Calculations on O9Ra3Sc4 [R-3m] with r2SCAN meta-GGA yield a K0 of 131 GPa.
With DFT (PBEsol), we obtain for RbOs2O6 [Fd-3m] a K0 of 140 GPa.
With r2SCAN meta-GGA, we obtain for CaGaGe [P63/mmc] a K0 of 54 GPa.
With r2SCAN+rVV10, we obtain for S2Sc3Te2 [C2/m] a K0 of 63 GPa.
Measurements on AlF3 (R-3c) find a bulk modulus of 53.06 GPa (powder, 295 K, diamond-anvil X-ray diffraction). With r2SCAN meta-GGA, we obtain for beta-aluminum trifluoride a K0 of 50 GPa.
With DFT (PBEsol), we obtain for O2Pr2Sb [I4/mmm] a K0 of 70 GPa.
Calculations on ordered CdSe0.75S0.25 [Pmn21] with r2SCAN+rVV10 yield a K0 of 56 GPa.
When ZnS (β, F-43m) is measured, the bulk modulus is 76.6 GPa. Calculations on 15R-ZnS [R3m] with r2SCAN meta-GGA yield a K0 of 78 GPa.
With r2SCAN meta-GGA, we obtain for FNb4O5Rb [P4/mmm] a K0 of 159 GPa.
Calculations on BaY2ZnO5 [Pnma] with r2SCAN meta-GGA yield a K0 of 138 GPa.
Calculations on HgSe2Y3 [Immm] with r2SCAN meta-GGA yield a K0 of 73 GPa.
Calculations on Ti3CrAl2 [P-3m1] with r2SCAN meta-GGA yield a K0 of 109 GPa.